Simulation summary

compound  symmetry  system  experimental value  functional  calculated Eg [eV]
Au6 Si1 Sr1  R-3m  -  -  hybrid DFT (HSE06)  0.00
Co1 Ir8 Rh2  C2/m  (001) facet, 5.8 Å slab  -  PBEsol+DMFT  0.00
In3 Ir2 Mg3 Pd1  P-62m  -  -  DFT (PBEsol)  0.00
CaCu2GeSe4  I-42m  (100) surface, 15.2 Å film  -  mTASK  1.75
Ag7 Cu1  Cmmm  (100) facet, 7.8 Å slab  -  DFT (PBEsol)  0.00
ScGe3  Cmcm  (001) surface, 5.7 Å film  -  hybrid DFT (HSE06)  0.00
La1 Ni1 O3  R-3c  -  band gap = 0 eV (a metal, no gap)  TASK  0.00
Ag1 Fe2 Pd6  -  thin (001)-oriented layer, ≈8-Å-thick layer with the outermost Fe substituted by Ni, indices in the ordered crystal's lattice basis  -  DFT (r2SCAN)  0.00
Al2 Nb2 Ta1 W3  C2  -  -  rev-vdW-DF2  0.00
TiCoAl5  P4/mmm  -  -  hybrid DFT (HSE06)  0.00
YSc2N3  P21/m  (100) surface, 11.3 Å film  -  HISS  1.02
Ti2Pt3Zn  C2/m  (100) surface, 12.3 Å film  -  SOGGA  0.00
Br4 I2 K2 Te1  C2/m  -  -  HISS  2.76
Co6 Ru1  R-3  (10-11) facet, 8.3 Å slab  -  DFT (PBEsol)  0.00
Co5 Fe2 Ge1  Pbam  -  -  HISS  0.00
As1 Ba2 Ga1 Sn1  P2_1/m  (100) facet, 15.0 Å slab  -  hybrid DFT (HSE06)  0.27